{"formula": "triclinic strontium zirconium oxide (Sr4Zr4O11)", "sg": "P1", "xc": "DFT (r2SCAN)", "electron mass (along c) [m_e]": 0.80, "electron mass (at 4° from [110]) [m_e]": 0.83, "electron mass (at 4° from [1−10]) [m_e]": 5.1}
{"formula": "Tl2MnAuBr6", "sg": "P1", "xc": "r²SCAN+U+rVV10", "electron mass (at 10° from [1−10]) [m_e]": 1.0, "electron mass (at 7° from [110]) [m_e]": 2.1, "electron mass (at 7° from the normal to the ab plane) [m_e]": 2.9}
{"formula": "Sr3CrSb2O9", "sg": "P-3m1", "case": "121Sb Mössbauer spectrum", "xc": "DFT (r2SCAN)", "isomer shift against InSb (Sb) [mm/s]": 4.02, "quadrupole coupling (Sb) [mm/s]": 0.64, "field gradient Vzz (Sb) [×10²¹ V/m²]": -1.46, "field gradient's asymmetry (Sb)": 0.00}
{"formula": "orthorhombic strontium tin telluride (SrSn4Te5)", "sg": "Immm", "xc": "r²SCAN+rVV10", "energy of formation [eV/atom]": -0.61}
{"formula": "rhombohedral rubidium ruthenium chloride (RbRuCl6)", "sg": "R-3m", "xc": "r²SCAN+rVV10", "volume [Å³/atom]": 26.4}
{"formula": "tetragonal Sr-Rh-Zn-Sn compound Sr2Rh4ZnSn3", "sg": "P-4m2", "xc": "DFT (r2SCAN)", "nearest neighbours (Rh–Sn) [Å]": 2.60, "nearest neighbours (Rh–Zn) [Å]": 2.60, "nearest neighbours (Sr–Sn) [Å]": 3.42}
{"formula": "double perovskite LiLa2IrO6", "xc": "DFT (r2SCAN)", "mean Bader charge (Li) [e]": 0.91, "mean Bader charge (La) [e]": 2.17, "mean Bader charge (Ir) [e]": 1.95, "mean Bader charge (O) [e]": -1.20}
{"formula": "trigonal HgInSeI", "sg": "P3m1", "xc": "r²SCAN+rVV10", "electron mass (in the ab plane) [m_e]": 0.16, "electron mass (along c) [m_e]": 0.13}
{"formula": "orthorhombic iron cobalt silicide (Fe3Co3Si2)", "sg": "Pmmm", "xc": "DFT (r2SCAN)", "net moment [μB/atom]": 1.38, "experiment": "Fe1.5Co1.5Si (alloy, Fm-3m): saturation moment per atom = 1.405 μB (1.8 K, SQUID magnetometry)"}
{"formula": "rhombohedral Y3O3S", "sg": "R-3", "xc": "DFT (r2SCAN)", "field gradient Vzz (S) [×10²¹ V/m²]": 0.84, "field gradient's asymmetry (S)": 0.00, "quadrupole coupling size (S) [MHz]": 1.40, "highest NQR line (S) [MHz]": 0.701}
{"formula": "orthorhombic lithium mercury plutonium oxide (LiHgPu2O8)", "sg": "Cmmm", "xc": "r²SCAN+U", "electrons per atom (filled shells, Hg 5d)": 9.7, "band centre from the valence band top (filled shells, Hg 5d) [eV]": -5.43, "electrons per atom (filled shells, Pu 6d)": 1.5, "band centre from the valence band top (filled shells, Pu 6d) [eV]": -3.72, "electrons per atom (filled shells, Pu 5f)": 4.8, "band centre from the valence band top (filled shells, Pu 5f) [eV]": -2.16}
{"formula": "trigonal Pd-Pt-Ag compound Pd2Pt3Ag", "sg": "P-3m1", "xc": "DFT (r2SCAN)", "nearest neighbours (Ag–Ag) [Å]": 2.77, "nearest neighbours (Pd–Pd) [Å]": 2.77, "nearest neighbours (Pt–Pt) [Å]": 2.77}